Compound & Space group & Case & Method & Remark & Result & observed \\
\hline
monoclinic Ti2S2SeTe & Pm & - & r2SCAN+SOC & - & average DOS within approximately ±0.2 eV of the Fermi level 0.588 states/eV per atom & - \\
hexagonal Sr-Ag-Sn compound SrAgSn & P-62m & - & r2SCAN+SOC & - & average DOS within approximately ±0.2 eV of the Fermi level 0.395 states/eV per atom & - \\
monoclinic Co-Cu-Al compound CoCu2Al4 & C2/m & biaxial ε∥ = +1%, (001) plane & HSE06 & - & average DOS within approximately ±0.2 eV of the Fermi level 0.322 states/eV per atom & - \\
cubic zirconium aluminum carbide Zr3AlC & Pm-3m & - & WC & - & average DOS within approximately ±0.2 eV of the Fermi level 0.460 states/eV per atom & - \\
rhombohedral Pt-Au compound Pt4Au3 & R3 & - & r2SCAN-L & - & average DOS within approximately ±0.2 eV of the Fermi level 0.880 states/eV per atom & - \\
tetragonal Ni-Zn compound Ni3Zn & I4/mmm & - & r2SCAN+rVV10 & doubtful: the average over energy may be far from the value at the Fermi level itself, and can even change the other way & average DOS within approximately ±0.2 eV of the Fermi level 0.857 states/eV per atom & - \\
orthorhombic Ba3GeAlSn2 & Imm2 & -3% strain applied along the [100] axis & HSE06 & - & average DOS within approximately ±0.2 eV of the Fermi level 0.467 states/eV per atom; elastic strain energy 6.226 meV atom⁻¹; applied uniaxial stress (σ > 0 for tension) -1.927 GPa & - \\
orthorhombic hafnium aluminum germanide HfAlGe & Cmcm & biaxial ε∥ = +0.75%, (001) plane & SOGGA & - & average DOS within approximately ±0.2 eV of the Fermi level 0.423 states/eV per atom; elastic strain energy 0.766 meV atom⁻¹; avg. in-plane stress (+ = tension) 1.151 GPa & - \\
monoclinic Ga3InN3Sb & Cm & biaxial ε∥ = +2.4%, (001) plane & PBEsol & doubtful & average DOS within approximately ±0.2 eV of the Fermi level 0.162 states/eV per atom; elastic strain energy 5.246 meV atom⁻¹ & - \\
Ta2SnS4Se2 & P3m1 & - & rev-vdW-DF2 & - & average DOS within approximately ±0.2 eV of the Fermi level 0.779 states/eV per atom & - \\
Co4N & Pm-3m & -1% uniaxial strain along [001] & AM05+SOC & - & average DOS within approximately ±0.2 eV of the Fermi level 1.354 states/eV per atom; largest local magnetic moment (spin contribution) 1.890 Bohr magnetons; largest absolute orbital contribution to an atom's magnetic moment 0.146 Bohr magnetons & Co4N (Pm-3m): ordered moment = 1.75 μB (film, for Co, 17 K, polarised neutron reflectivity at 0.5 T) \\
NbTaInC & P-3m1 & on the lattice of NbVInC & r2SCAN+SOC & - & average DOS within approximately ±0.2 eV of the Fermi level 0.385 states/eV per atom & - \\
tetragonal Al2FeVMn2Ti2 & P-4m2 & - & r²SCAN & doubtful & average DOS within approximately ±0.2 eV of the Fermi level 0.787 states/eV per atom; degree of spin polarisation around EF -33.75 %; largest local magnetic moment (spin contribution) 3.166 Bohr magnetons & - \\
orthorhombic Sc2PSe & Pmmn & - & r2SCAN+SOC & - & average DOS within approximately ±0.2 eV of the Fermi level 0.331 states/eV per atom & - \\
tetragonal UPSe & P4/nmm & - & HSE06 & - & average DOS within approximately ±0.2 eV of the Fermi level 0.270 states/eV per atom; degree of spin polarisation around EF 31.54 %; largest local magnetic moment (spin contribution) 1.998 Bohr magnetons & ordered moment = 1.35 μB (for U, 4 K, neutron powder diffraction) \\
trigonal Co-Pt compound Co2Pt & P-3m1 & - & PBEsol & - & average DOS within approximately ±0.2 eV of the Fermi level 0.845 states/eV per atom; average vF 4.027 10⁵ m/s; degree of spin polarisation around EF -59.35 %; largest local magnetic moment (spin contribution) 1.759 Bohr magnetons; mL (most magnetic element) 0.087 Bohr magnetons & - \\